Calculated properties

compound & symmetry & case & functional & remark & result & measured \\
\hline
TiV2O4 & C2/m & - & HSE06 hybrid DFT & - & calculated E_g (direct) 1.26 eV & - \\
monoclinic SnTi11La24O60 & Pm & - & HSE06 hybrid DFT & - & bandgap calculated with spin–orbit coupling (SOC) 5.13 eV & - \\
orthorhombic tin selenide(100) & Pnma & against: water & band alignment (HSE06, as a correction to r2SCAN+rVV10) & - & HSE06 driving force for photocatalytic H₂ evolution at pH 7 0.38 eV; HSE06 driving force for water oxidation at pH 7 -0.56 eV; lower of the HSE06 driving forces for hydrogen and oxygen evolution at pH 7 -0.56 eV & - \\
monoclinic V4CaO8 & Cm & - & r2SCAN+U & - & shear modulus G 38 GPa; modulus of elasticity in tension 96 GPa & - \\
epsilon-Cu15Si4(111) & - & - & RPBE & - & energy of nitrogen adsorption with the revised Perdew–Burke–Ernzerhof (RPBE) functional 0.79 eV & - \\
orthorhombic GaRh3Mg3(110) & Cmmm & - & RPBE & - & energy of chlorine adsorption with the revised Perdew–Burke–Ernzerhof (RPBE) functional -1.815 eV & - \\
Ba2AgScO4 & P4/mmm & (102) surface & r2SCAN meta-GGA & - & surface energy per unit area 0.9 J/m² & - \\
orthorhombic Ta2ErN4 & Pnma & - & r2SCAN meta-GGA & 4f moments left out & net magnetic moment μ 0.0 μB per atom & - \\
triclinic MoLiS2 & P-1 & - & r2SCAN+rVV10 & - & net magnetic moment μ 0.0 μB per atom & - \\
monoclinic Mo3Na2Te3O16 & C2 & - & HSE06 hybrid DFT & - & calculated E_g (direct) 3.69 eV; bandgap calculated with spin–orbit coupling (SOC) 3.52 eV & band gap = 2.95 eV \\
rhombohedral Ti4C3N(01-18) & R-3m & - & the study of adsorption in HSE06 (starting from r2SCAN's structures) & - & chlorine adsorption energy calculated with the HSE06 hybrid functional -0.767 eV & - \\
tetragonal tetrapalladium sulfide & P-421c & - & RPBE & +3.44 eV and +3.67 eV on other faces & RPBE-calculated adsorption energy E_ads for OOH 3.81 eV & - \\
hexagonal AlCuGd(10-10) & P-62m & - & r2SCAN meta-GGA & - & E_vac − E_F 3.0 eV & - \\
monoclinic InHg2AgSe4 & Cm & - & r2SCAN+rVV10 & - & ΔH_f -0.3 eV atom⁻¹ & - \\
hexagonal AlY4N3 & P63/mmc & - & r2SCAN meta-GGA & - & volume per atom 17 Å^3/atom & - \\
tetragonal In8Ag4Rb(110) & I4/mmm & - & r2SCAN meta-GGA & - & r2SCAN-calculated hydrogen adsorption energy ΔE_H -0.027 eV; *CO adsorption energy ΔE from r2SCAN -0.37 eV; r2SCAN adsorption energy of H relative to that of CO 0.34 eV & - \\